DFT results

| Crystal | Space group | Case | Theory | Remark | Calculated band gap [eV] | lab value |
|---|---|---|---|---|---|---|
| HfZrIr2Co2Tl2 | P-4m2 | - | r2SCAN | - | 0.0 | - |
| AgRb2F5 | P4/mmm | -1.5% strain along [100], no Poisson relaxation | PBEsol | - | 0.0 | - |
| Cd2Hg2S3Se | Pm | -0.75% biaxial strain in the (010) plane | rSCAN | - | 0.4 | - |
| Bi2MnSr | I-4m2 | at 3 gigapascals | N12 | - | 0.0 | - |
| PbSrBa2Te4 | P2/m | - | HSE06 | - | 2.6 | - |
| NbHfCS | P-3m1 | - | HSE06 | - | 0.0 | - |
| Ga3B5N5P3 | P3m1 | keeping the Al3B5N5P3 lattice | LDA | - | 0.0 | - |
| CdCa3O | Pm-3m | - | r2SCAN | - | 0.0 | - |
| Fe2TeSeS2 | Pm | at 12 GPa | HSE06 | doubtful | 0.5 | - |
| CrHfN | P4/nmm | +2% strain along [001], no Poisson relaxation | HSE06 | - | 0.0 | - |
| RuW | Pm-3m | - | HISS | - | 0.0 | RuW (phase not stated): band gap = 0 eV (a metal, no gap) |
| η-Sn4Au | Ccce | input structure: Ccce (No. 68) | TM | - | 0.0 | - |
| Sc2STe2 | R-3m | under biaxial strain of +1.6% in the (0001) plane, other dimensions fixed | HSE06 | - | 0.7 | - |
| ordered Cs2Sr0.5Ca0.5MgBi2 | C2 | - | HSE06 | - | 1.2 | - |
| BeSe | P63/mmc | at 6 gigapascals | GW (G0W0 from r2SCAN) | - | 1.0 | BeSe (F-43m) at ambient pressure: band gap = 4.0 eV |
| GaAs | Cmcm | - | HSE06 | - | 0.0 | GaAs (sphalerite, F-43m): band gap = 1.42 eV (298 K) |
| 2H-AlCuO2 | - | under biaxial strain of +1.5% in the (10-10) plane, other dimensions fixed | HSE06 | - | 3.3 | - |
| KNbO3 | P4mm | +5.4% shear strain between [110] and [001] | evGW@r2SCAN | - | 4.1 | - |
| GeBi2S2Te2 | Imm2 | at 6 GPa | vdW-DF-cx | - | 0.0 | - |
| ZrP12 | Fm-3m | - | HISS | - | 0.0 | - |
| MoNbSeTe3 | P-6m2 | -1.5% [1-100] uniaxial strain | LAK | - | 0.0 | - |
| C10H14FeN4O12 | P-1 | at 8 GPa | B1WC | - | 1.4 | - |
| Ti2CrPt9 | P4/mmm | - | PBEsol+DMFT | - | 0.0 | - |
| In3ScC3 | P63/mmc | - | evGW0@r2SCAN | - | 1.0 | - |
| BaS | Pm-3m | at 6 GPa | DD-r2SCANH | - | 2.6 | BaS (Fm-3m) at ambient pressure: band gap = 3.81 eV (an indirect gap, at an unstated temperature) |
| GaZnCo2Pt2Hf2 | P-4m2 | +2.25% [110] uniaxial strain | TM | - | 0.0 | - |
| rutile NbO2 | - | - | r2SCAN+SOC | - | 0.0 | NbO2 (I41/a): band gap = 0.88 eV |
| SnGeSSe | P21/m | -2% biaxial strain in the (001) plane | B3LYP | - | 1.5 | - |
| CdPb6STe6 | R3m | - | r2SCAN | - | 0.8 | - |
| ordered Ba0.5Sr0.5Se0.75Te0.25 | Pmmm | ε_biax = -2% in the (001) plane | AM05 | - | 2.0 | - |
| MgFeSn | P4/nmm | spins parallel | PBEsol+SOC | - | 0.0 | - |
| VMo2Se2Te4 | P3m1 | - | SCAN+rVV10 | - | 0.0 | - |